Calculations on ordered InAu₂Sb₀.₅As₀.₅ (I4/mmm, tetragonal) with r²SCAN yield a volume per atom of 22.1 A^3/atom.
With MACE-MPA-0 (machine-learned potential), we obtain for Fe₆PtPdMn₂ (P4mm, tetragonal) a volume per atom of 12.4 A^3/atom.
Calculations on CaAuIn₃ (I4mm, tetragonal) with LAK yield a N(E) within ~0.2 eV of EF of 0.295 states/eV per atom.
As measured, Li3TaO4 (C2/c) has a volume of 9.39 Å³/atom (diffraction). With SCAN+rVV10, we obtain for Li3TaO4 (Pmma) a volume per atom of 9.9 A^3/atom.
Calculations on Ba4Pd2Au (R-3m) (on the lattice of Ca4Pd2Au) with r²SCAN yield a N(E) within ~0.2 eV of EF of 0.332 states/eV per atom.
Calculations on ZrSn (Cmcm, orthorhombic) with HSE yield a calculated electronic band gap of 0.00 eV.
With r²SCAN, we obtain for ordered CdS₀.₅Se₀.₅ (P3m1, trigonal) a volume per atom of 27.2 A^3/atom.
With PET-OMat-S (machine-learned potential), we obtain for Ti₅Cu₃Ga₂ (P3m1, trigonal) a volume per atom of 15.5 A^3/atom.
Calculations on PrVOSe2 (C2/m) (-1% biaxial strain in the (001) plane) with GGA-PBEsol yield a magnetic moment per atom of 0.80 μB/atom.
Calculations on Fr₂TeCl₆ (Fm3̄m, cubic) ((110) biaxial strain, ε = +0.8%) with r²SCAN yield a median optical transition energy of 7.275 eV, a total energy per atom referenced to zero strain of 0.089 meV atom⁻¹ and a mean in-plane stress σ∥ (positive = tensile) of 0.172 GPa.
Calculations on Ti6NbWFe4 (I4/mmm) with r²SCAN yield a ΔHf of -0.11 eV/atom.
With HSE, we obtain for TiSiO₄ (I4₁/a, tetragonal) (uniaxial strain ∥ [110]: +4.5%) a calculated electronic band gap of 3.94 eV.